First-principles data

Compound & Symmetry & Case & Method & Remark & Result & observed \\
\hline
Cl5NbRb2Se & I4mm & at 2 GPa & HSEsol & - & calculated smallest direct gap 2.364 eV & - \\
CdSnPAs & R3m & - & DFT-PBEsol & - & average DOS within approximately ±0.2 eV of the Fermi level 0.095 states/eV per atom; shear modulus (VRH average) 21.81 GPa; Young's modulus E in the Hill approximation 57.89 GPa; second-order elastic constant C11 96.08 GPa; second-order elastic constant C12 50.65 GPa; second-order elastic constant C13 29.79 GPa & - \\
C2NV3 & Immm & +1% biaxial strain in the (001) plane & DFT-r2SCAN & - & average DOS within approximately ±0.2 eV of the Fermi level 0.626 states/eV per atom; strain energy E_s 3.591 meV atom⁻¹; mean in-plane normal stress in the tension-positive convention 6.517 GPa & - \\
MgO2S4V2 & Cm & - & PET-OMAD-S (machine-learned potential) & doubtful: the cell and its end members may not have kept one structure & mixing energy relative to MgV2O6 and MgV2S6 in the C2/m structure 64.78 meV atom⁻¹ & - \\
C2GeMo4Si & P-6m2 & - & DFT (LDA) & - & volume per atom 12.6 Å^3/atom & - \\
Ca5Se4Te & I4/m & - & PET-OMat-S+D3(BJ) (machine-learned potential) & - & shear modulus (VRH average) 32.73 GPa; Young's modulus E in the Hill approximation 80.29 GPa; second-order elastic constant C11 106.0 GPa; second-order elastic constant C12 25.26 GPa; second-order elastic constant C13 15.87 GPa; second-order elastic constant C33 114.0 GPa & - \\
Cs3Na3P2 & R-3m & - & DFT-HSE06 & - & calculated band gap 0.88 eV & - \\
Zr3Hf2AlC2 & P3m1 & - & DFT-r2SCAN & - & formation energy -0.67 eV atom⁻¹ & - \\
CuRb5Sb2 & R-3m & - & DFT-PBEsol & without LO-TO splitting & highest phonon wavenumber at q = 0 (without LO–TO splitting) 240 1/cm & - \\
BaLi2Se2 & I4/mmm & - & DFT-r2SCAN & - & calculated band gap 2.13 eV & - \\
AlGaIn4P6 & P3m1 & - & DFT-PBEsol & - & second-order elastic constant C13 38.52 GPa; second-order elastic constant C33 147.4 GPa; second-order elastic constant C44 29.19 GPa; VRH Poisson's ratio 0.287; estimated Vickers hardness (empirical correlation) 5.357 GPa; polycrystalline longitudinal elastic wave velocity v_l 5.228 km/s & - \\
Na2O6SnTe & R-3 & - & DFT-PBEsol & - & calculated band gap 1.31 eV & - \\
Au4S6SiSn & Cm & - & DFT-r2SCAN & without LO-TO splitting & highest phonon wavenumber at q = 0 (without LO–TO splitting) 520 1/cm & - \\
NiAgCu3 & Imm2 & -3% biaxial strain in the (001) plane & DFT-r2SCAN & - & a 2.623 Å; unit cell dimension b 3.201 Å; c-axis length 14.65 Å; ρ 9.647 g cm⁻³; avg. NN distance r_NN 2.479 Å; shortest bond length from Ag to its first coordination sphere 2.623 Å & - \\
BaFeP2Rh & I-4m2 & +1% uniaxial strain along [001] & DFT-PBEsol & - & volume per atom 18.4 Å^3/atom & - \\
MoNbTi & Imma & - & DFT-PBEsol & - & electrical resistivity at 300 K 21.6 μΩ cm & - \\
HfZrMoCo & P4mm & on the lattice of HfZrMoRh & DFT-PBEsol & - & average DOS within approximately ±0.2 eV of the Fermi level 0.939 states/eV per atom; mean Fermi velocity ⟨v_F⟩ 3.147 10⁵ m/s; spin polarisation near the Fermi level -9.86 %; largest on-site spin moment 0.542 μB & - \\
MnNi2 & C2/m & - & r2SCAN+rVV10 & not the ground state & formation energy -0.20 eV atom⁻¹ & - \\
F5V & P4/n & - & r2SCAN+D3(BJ) & without LO-TO splitting & highest phonon wavenumber at q = 0 (without LO–TO splitting) 785 1/cm & - \\
Ge3Si & C2/m & - & DFT (LDA) & - & volume per atom 21.2 Å^3/atom & - \\
scheelite SrWO4 & I41/a & - & DFT-r2SCAN & - & avg. NN distance r_NN 1.927 Å; a 5.446 Å; c-axis length 11.94 Å; mean Sr–neighbor distance (8 nearest neighbors) 2.599 Å & a = 5.408 Å (X-ray powder diffraction) \\
BaEu4Y & P4/mmm & - & PET-OMat-S (machine-learned potential) & without LO-TO splitting & highest phonon wavenumber at q = 0 (without LO–TO splitting) 100 1/cm & - \\
GaN2Sc & P2/m & +2.4% biaxial strain in the (100) plane, other dimensions held & PET-OMAD-S (machine-learned potential) & - & softest optical mode frequency at q = 0 (negative if unstable) -51.87 1/cm & - \\
zincblende InSb & - & - & DFT-HSE06 & - & volume per atom 35.0 Å^3/atom & volume 34.12 Å³/atom (diffraction) \\
AgAlS2 & P3m1 & -0.75% biaxial strain in the (11-20) plane & DFT-PBEsol & - & a 3.481 Å; c-axis length 6.702 Å; ρ 4.665 g cm⁻³; avg. NN distance r_NN 2.383 Å; shortest bond length from Ag to its first coordination sphere 2.376 Å; longest Ag–neighbour distance in the first coordination sphere 2.649 Å & unstrained AgAlS2 (chalcopyrite, I-42d): density 3.94 g/cm³; unstrained AgAlS2 (P3m1): a = 3.5, c = 6.84 Å (diffraction) \\
Ba2Bi2O5 & P21/c & - & MACE-MPA-0+D3(BJ) (machine-learned potential) & - & volume per atom 19.2 Å^3/atom & - \\
Ca3SnTe4 & Pm-3m & - & PET-OMAD-S (machine-learned potential) & - & θ_D^el 233.6 K & - \\
AsAuCs2 & Cmcm & +1.5% biaxial strain in the (001) plane & DFT-r2SCAN & doubtful & static relative permittivity 12.5 & - \\
CoPd3 & P4/mmm & +1% biaxial strain in the (001) plane & DFT-PBEsol & - & volume per atom 13.7 Å^3/atom & - \\
AlO3Y & P3m1 & -2% biaxial strain in the (0001) plane & GAM & - & calculated smallest direct gap 3.139 eV & - \\
Cr3Rb3STe5 & Cm & - & DFT-HSE06 & - & formation energy -0.83 eV atom⁻¹ & - \\
Al2LaPt2Sc & P-3m1 & at 4 GPa & DFT-PBEsol & - & volume per atom 18.9 Å^3/atom & - \\